Computed values

At the revPBE+D3(BJ) level, strontium fluoride (SrF2) (Pnma, no. 62) ([001], [010] shear strain component = +3.6%) shows an energy difference ΔE with respect to the unstrained lattice of 0.619 meV per atom and a shear stress τ of 0.371 GPa.
At the DFT (r2SCAN) level, Sc4YAlN6 (C2) shows a reciprocal of the direction-averaged inverse hole effective mass of 0.395 m_0.
At the GFN1-xTB (tight binding) level, silicon carbide (SiC) (Cc, no. 9) shows an atomic volume of 12 Å³/atom. Experimentally, SiC (R3m) has a volume of 10.35 Å³/atom (diffraction).
According to PET-OMAD-S (machine-learned potential), Ge2ZrSiN4 (I-4) has a min. optical phonon freq. at Γ (imag. as negative) of -264.8 cm^-1.